Simulation summary

Task: estimate the MACE-MPA-0+D3(BJ) (machine-learned potential) result for cubic perovskite LaScO3 (#221).
Answer: relative total energy (I4/mcm phase taken as zero) 147.5 meV per atom

Task: estimate the PBE+D3(BJ) result for Mg4H2O5 (#164) (uniaxial [1-100] strain of +1%).
Answer: cell length a 3.049 Å, length of lattice vector c 11.91 Å, density 3.123 g/cc, average nearest-neighbor distance 1.694 Å, shortest Mg–neighbor distance in the first coordination shell 2.049 Å and maximum distance from Mg to its first-shell neighbors 2.150 Å

Task: estimate the PBE result for CoAg3Cu2 (#99).
Answer: net magnetization 0.26 μB per atom

Task: estimate the revPBE result for rock-salt PbTe (#225).
Answer: V/N 36.2 Å³/atom
Experiment gives it a volume of 33.73 Å³/atom (diffraction).

Task: estimate the PBE0 result for oldhamite (CaS) (-0.75% (001) biaxial strain).
Answer: calculated direct band gap 5.024 eV
When unstrained CaS (Fm-3m) is measured, the smallest direct gap is 5.34 eV.

Q: What does PET-MAD-S 1.6 (machine-learned potential) give for ZrNb3WC5 (#160) (remark: without LO-TO splitting)?
A: The ω_max(Γ) is 638 cm-1.

Task: estimate the MACE-MPA-0 (machine-learned potential) result for Bi2FeAlO6 (#146) (remark: not the ground state).
Answer: stiffness matrix element C44 41.17 GPa, νH 0.299, polycrystalline longitudinal elastic wave velocity vl 4.592 km/s, transverse wave speed cT in a polycrystalline solid 2.456 km/s and Debye temperature from elastic constants 353.3 K

Q: What does MACE-MPA-0 (machine-learned potential) give for Pt3NiSi4 (#6) (remark: without LO-TO splitting)?
A: The ω_max(Γ) is 406 cm-1.

Q: What does LDA give for ordered InP0.5As0.5 (#115) (uniaxial [001] strain of -2%) (remark: without LO-TO splitting)?
A: The ω_max(Γ) is 309 cm-1.

Task: estimate the PBE result for La2TiScO6 (#148).
Answer: density 5.939 g/cc, average nearest-neighbor distance 2.117 Å, cell length a 5.774 Å, length of lattice vector c 13.55 Å and Sc-site bond length averaged over the 3 nearest neighbours 2.107 Å

Task: estimate the rev-vdW-DF2 result for HfSnS2Se2 (#156) (+1% (0001) biaxial strain).
Answer: energy relative to the unstrained structure 1.971 meV per atom and average of the two in-plane principal stresses (tension taken as positive) 1.348 GPa

Q: What does PBE give for LiPb2O6I (Fm-3m)?
A: The calculated bandgap is 2.26 eV.

Q: What does PBEsol give for Nb3Ga (#223) (in the V3Ga lattice)?
A: The average nearest-neighbor distance is 2.440 Å and the Nb-site bond length averaged over the 14 nearest neighbours is 2.755 Å.

Q: What does PBEsol give for Ta3WC4 (#166) (uniaxial [0001] strain of -1%)?
A: The V/N is 10.7 Å³/atom.

Q: What does PBE give for VPtS2Se2 (#164) (remark: doubtful: it includes the strain energy of another functional's geometry)?
A: The ΔEf is -0.55 eV per atom.

Q: What does PBE+D3(BJ) give for CsPbBr3 (#140) (remark: doubtful: it includes the strain energy of another functional's geometry)?
A: The ΔEf is -1.52 eV per atom.

Task: estimate the PBEsol result for ordered TiSi0.5Ge0.5 (#12) (+3.6% [001]/[010] shear strain).
Answer: calculated bandgap 0.00 eV

Task: estimate the Stillinger-Weber (force field) result for HgZnSSe (P3m1) (-4.5% biaxial strain in the (0001) plane, other dimensions held).
Answer: energy relative to the unstrained structure 46.98 meV per atom and average of the two in-plane principal stresses (tension taken as positive) -7.519 GPa

Q: What does PBE give for HfN (P63/mmc)?
A: The V/N is 11.8 Å³/atom.
In the lab, HfN (Fm-3m) shows a volume of 11.53 Å³/atom (diffraction).

Q: What does MACE-MPA-0 (machine-learned potential) give for LaRu3As2 (#191) (-1.6% (0001) biaxial strain)?
A: The energy relative to the unstrained structure is 7.495 meV per atom and the average of the two in-plane principal stresses (tension taken as positive) is -4.284 GPa.

Task: estimate the r²SCAN result for a 2D slab of ZrSeTe (biaxial in-plane strain ε = -1.5%).
Answer: mean density of states in a window of roughly ±0.2 eV centred on EF 0.141 states/eV per atom, energy relative to the unstrained structure 5.137 meV per atom and avg. in-plane σ2D (tension > 0) -1.069 N/m

Task: estimate the PBEsol result for In3AsSb2 (Imm2) (at 4 GPa).
Answer: V/N 30.1 Å³/atom

Q: What does PBE+D3(BJ) give for WSSe (#8) (uniaxially strained by +3% along [010], zero transverse strain)?
A: The electron band mass is 0.50 mₑ.

Q: What does HSEsol give for PbZrO3 (P4mm)?
A: The calculated direct band gap is 3.624 eV.

Q: What does r²SCAN give for Ti4Co7Ge3Si3 (#160)?
A: The ΔEf is -0.57 eV per atom.

Task: estimate the PBE+D3(BJ) result for Mo2S3Te (P3m1) (-4.5% biaxial strain in the (0001) plane).
Answer: V/N 17.4 Å³/atom

Task: estimate the PBE+rVV10L result for ZrVMnOs (#216) (remark: doubtful).
Answer: mean density of states in a window of roughly ±0.2 eV centred on EF 0.305 states/eV per atom

Q: What does PET-OMat-S (machine-learned potential) give for petedunnite (CaZnSi2O6) (#15)?
A: The V/N is 11.6 Å³/atom.
In the lab, it shows a volume of 11.10 Å³/atom (298 K, diffraction).

Task: estimate the SevenNet-l3i5 (machine-learned potential) result for W2MoO9 (#164) (uniaxial [0001] strain of -1.5%).
Answer: energy relative to the unstrained structure 1.616 meV per atom and uniaxial stress (tension positive) -2.371 GPa

Task: estimate the rVV10 result for PbGeCTe (#160) (in the PbSiCTe lattice).
Answer: calculated bandgap 0.00 eV

Task: estimate the PET-OMat-S (machine-learned potential) result for ordered Ga0.5Al0.5As (#156) (pressure: 2 GPa).
Answer: V/N 23.0 Å³/atom

Q: What does r²SCAN give for ZnCrFeO4 (#74)?
A: The largest atomic spin magnetic moment is 4.120 μ_B.